{"compound": "Mo1 Ni1 Rh2", "space_group": "No. 38", "method": "PBEsol+DMFT", "largest paramagnetic-state d-shell local moment at long times [μB]": 0.153, "max. instantaneous d moment [μB]": 1.800, "effective mass enhancement": 1.258}
{"compound": "As1 Pb3 Zr5", "space_group": "No. 193", "system": "Zn_As, 1 out of 4", "method": "HSE", "density of states within about 0.4 eV of the Fermi energy [states/eV per atom]": 0.446}
{"compound": "C1 Ge7", "space_group": "No. 215", "method": "r²SCAN", "a-axis length [Å]": 5.409}
{"compound": "Al3 Rh1", "space_group": "No. 136", "method": "r²SCAN", "a-axis length [Å]": 6.515, "lattice constant c [Å]": 6.368}
{"compound": "Ba3 Bi2 Na3 P1", "space_group": "No. 157", "system": "V_Bi⁰, 27-atom supercell, elemental reference states", "method": "SevenNet-0 (machine-learned potential)", "defect formation energy [eV]": 1.8}
{"compound": "Ba3CaAu2O4Cl2", "space_group": "Pm", "method": "TM", "electron effective mass m* [m₀]": 0.69}
{"compound": "Au3 O6 Sc1", "space_group": "No. 2", "system": "Pt_Au (site 1 of 3), 1 out of 9", "method": "B3LYP", "theoretical electronic gap between occupied and empty levels [eV]": 1.771, "total spin moment per cell [μB]": 1, "highest spin magnetic moment among all atomic sites [μB]": 0.449}
{"compound": "Br1 I1 O2 Y2", "space_group": "No. 99", "method": "rVV10", "G_VRH [GPa]": 24.87, "Young's modulus (Voigt–Reuss–Hill average) [GPa]": 61.51, "elastic tensor component C11 [GPa]": 134.3, "elastic tensor component C12 [GPa]": 32.61, "elastic tensor component C13 [GPa]": 17.44}
{"compound": "Nb2 Ru1", "space_group": "No. 139", "system": "(0 0 1) surface, 9.6 Å thin film", "method": "optB88-vdW", "vacuum work function [eV]": 4.2}
{"compound": "Ag2 Au1 In6 Ni3 Pd3", "space_group": "No. 146", "method": "HSE", "theoretical band-gap energy [eV]": 0.0}
{"compound": "Al1 Co3 Ga2", "space_group": "No. 123", "system": "(1 1 0) surface, 4.0 Å thin film", "method": "HSE", "density of states within about 0.2 eV of the Fermi energy [states/eV per atom]": 0.207, "spin polarization ratio near the Fermi energy [%]": 35.75, "highest spin magnetic moment among all atomic sites [μB]": 1.770}
{"compound": "thiospinel Sc2MnS4", "method": "TM", "remark": "not the ground state", "highest spin magnetic moment among all atomic sites [μB]": 4.286, "experiment": "ordered moment 5.27 μB (cubic spinel, single crystal, for Mn, 1.38 K, single-crystal neutron diffraction refinement)"}
{"compound": "NbRh5", "system": "(100) film, about 8 Å thick, with Ta for the outermost Nb", "method": "r²SCAN", "theoretical band-gap energy [eV]": 0.0}
{"compound": "lithium azide (LiN3)", "space_group": "No. 12", "system": "(0 1 0) surface, 6.6 Å thin film", "method": "PBEsol+D3(BJ)", "ionization potential [eV]": 5.9}
{"compound": "Hf2 Sc1 Si2", "space_group": "No. 127", "system": "(1 0 0) surface, 14.0 Å thin film", "method": "DFT-LDA", "density of states within about 0.2 eV of the Fermi energy [states/eV per atom]": 1.123}
{"compound": "InAlP2", "space_group": "I-42d", "system": "(110) surface, 6.0 Å film", "method": "GGA-PBEsol", "surface energy γ [J m⁻²]": 0.9}
{"compound": "Mg2LaZn2Sn2", "space_group": "R-3m", "method": "MACE-MPA-0 (machine-learned potential)", "elastic tensor component C44 [GPa]": 20.83, "Poisson's ratio from the Hill-averaged bulk and shear moduli": 0.403, "longitudinal wave velocity of the polycrystalline aggregate [km s⁻¹]": 3.389, "speed of sound (shear waves, polycrystal) [km s⁻¹]": 1.368, "Debye temperature derived from elastic moduli [K]": 162.1}
{"compound": "AgZn5", "space_group": "P-62m", "system": "neutral B interstitial, 36-atom cell, Zn-rich", "method": "HSE", "remark": "doubtful: it includes the strain energy of another functional's geometry", "defect formation energy [eV]": 3.3}
{"compound": "Zr4NbC4", "space_group": "I4/m", "system": "Hf substituting for Zr, 1 in 16", "method": "HISS", "density of states within about 0.4 eV of the Fermi energy [states/eV per atom]": 0.349}
{"compound": "CuZrP2", "space_group": "P4/nmm", "system": "(100) surface, 5.3 Å film", "method": "r²SCAN", "vacuum work function [eV]": 4.6}
{"compound": "P2 Sb1 Sr4", "space_group": "No. 122", "system": "Sb_P⁰, 28-atom supercell", "method": "r²SCAN", "density of states within about 0.4 eV of the Fermi energy [states/eV per atom]": 0.729}
{"compound": "Ag1 Ge4 Ir3 La2", "space_group": "No. 21", "system": "La_i⁰, 30-atom supercell", "method": "vdW-DF-C09", "density of states within about 0.4 eV of the Fermi energy [states/eV per atom]": 0.546}
{"compound": "zinc-blende indium nitride", "system": "P_N, 1 out of 16", "method": "GGA-PBEsol", "energy of substitution [eV]": 0.5}
{"compound": "Mo1 Nb1 O5", "space_group": "No. 129", "system": "F_O (next to 1 Nb), 1 out of 20", "method": "HSE", "remark": "doubtful: the cell isn't fully relaxed", "density of states within about 0.4 eV of the Fermi energy [states/eV per atom]": 0.284}